TaPdGeSi (space group Pmn21) / PET-MAD-S 1.6 (machine-learned potential) (remark: without LO-TO splitting) / highest phonon wavenumber at q = 0 (without LO–TO splitting) 392 cm^-1
Al3As2Sb (space group Imm2), under biaxial strain of +4.5% in the (010) plane / DFT (r2SCAN) (remark: without LO-TO splitting) / highest phonon wavenumber at q = 0 (without LO–TO splitting) 334 cm^-1
AlCuNiTi (space group F-43m), under biaxial strain of +0.5% in the (001) plane / EAM (force field) (remark: without LO-TO splitting) / highest phonon wavenumber at q = 0 (without LO–TO splitting) 255 cm^-1
YPb2SbO6 (space group C2/m), +4.5% shear strain between [001] and [010] / vdW-DF2 (remark: without LO-TO splitting) / highest phonon wavenumber at q = 0 (without LO–TO splitting) 662 cm^-1
CoCu5 (space group Cmmm) / EAM (force field) (remark: without LO-TO splitting) / highest phonon wavenumber at q = 0 (without LO–TO splitting) 285 cm^-1
AgNi5 (space group Cmmm), at the lattice parameters of Ni5In / DFT (PBEsol) (remark: without LO-TO splitting) / highest phonon wavenumber at q = 0 (without LO–TO splitting) 259 cm^-1
CoNb2 (space group I4/mcm) / optB88-vdW (remark: without LO-TO splitting) / highest phonon wavenumber at q = 0 (without LO–TO splitting) 302 cm^-1
Al3AsP2 (space group I-4m2) / hybrid DFT (HSE06) (remark: without LO-TO splitting) / highest phonon wavenumber at q = 0 (without LO–TO splitting) 452 cm^-1
FH3K2Mg (space group Immm), under 3 GPa pressure / r2SCAN+D4 (remark: without LO-TO splitting) / highest phonon wavenumber at q = 0 (without LO–TO splitting) 1413 cm^-1
LaAg2Al2 (space group I4/mmm), +0.75% biaxial strain in the (110) plane / DFT (PBEsol) (remark: without LO-TO splitting) / highest phonon wavenumber at q = 0 (without LO–TO splitting) 336 cm^-1
NiPdSn2 (space group P4/mmm) / DFT (PBEsol) (remark: without LO-TO splitting) / highest phonon wavenumber at q = 0 (without LO–TO splitting) 164 cm^-1
Ti4Zn (space group I4/mmm) / DFT (PBEsol) (remark: without LO-TO splitting) / highest phonon wavenumber at q = 0 (without LO–TO splitting) 263 cm^-1
CoPt3 (space group R-3m) / PET-OMat-S (machine-learned potential) (remark: without LO-TO splitting) / highest phonon wavenumber at q = 0 (without LO–TO splitting) 251 cm^-1
HgMgPbSnTe4 (space group P2/m) / DFT (PBEsol) (remark: doubtful: differences from other cells or methods may come from unequal k-meshes, smearings or other settings; without LO-TO splitting) / highest phonon wavenumber at q = 0 (without LO–TO splitting) 179 cm^-1
C2GeMgMo4 (space group P-6m2) / DFT (PBEsol) (remark: without LO-TO splitting) / highest phonon wavenumber at q = 0 (without LO–TO splitting) 613 cm^-1
CsPdO6I (space group P312) / DFT (r2SCAN) (remark: without LO-TO splitting) / highest phonon wavenumber at q = 0 (without LO–TO splitting) 669 cm^-1
Al2NiSc (space group Cmcm) / DFT (r2SCAN) (remark: without LO-TO splitting) / highest phonon wavenumber at q = 0 (without LO–TO splitting) 380 cm^-1
AgF6Si (space group P-1) / MACE-MPA-0 (machine-learned potential) (remark: without LO-TO splitting) / highest phonon wavenumber at q = 0 (without LO–TO splitting) 747 cm^-1
AlC2V3 (space group P6_3/mmc) / DFT (PBEsol) (remark: without LO-TO splitting) / highest phonon wavenumber at q = 0 (without LO–TO splitting) 705 cm^-1
CaCu3 (space group R-3m) / PET-OMat-S (machine-learned potential) (remark: without LO-TO splitting) / highest phonon wavenumber at q = 0 (without LO–TO splitting) 233 cm^-1
Ti2CoAl3 (space group R-3m), at 4 GPa / SevenNet-l3i5 (machine-learned potential) (remark: without LO-TO splitting) / highest phonon wavenumber at q = 0 (without LO–TO splitting) 616 cm^-1
Ga5N4P (space group Imm2) / DFT (PBEsol) (remark: without LO-TO splitting) / highest phonon wavenumber at q = 0 (without LO–TO splitting) 648 cm^-1
Ca3GaZn2 (space group P4/mmm), +1% (100) biaxial strain, out-of-plane dimension fixed / DFT (r2SCAN) (remark: without LO-TO splitting) / highest phonon wavenumber at q = 0 (without LO–TO splitting) 175 cm^-1
O4Zn2Zr (space group Pbam) / DFT (r2SCAN) (remark: without LO-TO splitting) / highest phonon wavenumber at q = 0 (without LO–TO splitting) 684 cm^-1
Lu3O4Br (space group P4/mmm) / DFT (PBEsol) (remark: without LO-TO splitting) / highest phonon wavenumber at q = 0 (without LO–TO splitting) 568 cm^-1
AuPbAs (space group R3m) / PET-MAD-S 1.6+D3(BJ) (machine-learned potential) (remark: without LO-TO splitting) / highest phonon wavenumber at q = 0 (without LO–TO splitting) 255 cm^-1
Hg2AsI2 (space group P-1), at 2 GPa / PET-MAD-S 1.6+D3(BJ) (machine-learned potential) (remark: without LO-TO splitting) / highest phonon wavenumber at q = 0 (without LO–TO splitting) 250 cm^-1
Co2Al3 (space group I4/mmm) / DFT (PBEsol) (remark: without LO-TO splitting) / highest phonon wavenumber at q = 0 (without LO–TO splitting) 418 cm^-1
InY2Zn (space group P4/mmm) / vdW-DF-cx (remark: without LO-TO splitting) / highest phonon wavenumber at q = 0 (without LO–TO splitting) 158 cm^-1
CaCuO2 (space group P4/mmm), -1% uniaxial strain along [100] / DFT (PBEsol) (remark: without LO-TO splitting) / highest phonon wavenumber at q = 0 (without LO–TO splitting) 635 cm^-1 [expt.: CaCuO2 (infinite-layer, P4/mmm): highest zone-centre phonon = 573 cm⁻¹ (film, 300 K, infrared reflectivity)]
VRe2 (space group I4/mmm) / DFT (PBEsol) (remark: without LO-TO splitting) / highest phonon wavenumber at q = 0 (without LO–TO splitting) 279 cm^-1
Cu8NiPt3 (space group P-3m1) / hybrid DFT (HSE06) (remark: without LO-TO splitting) / highest phonon wavenumber at q = 0 (without LO–TO splitting) 241 cm^-1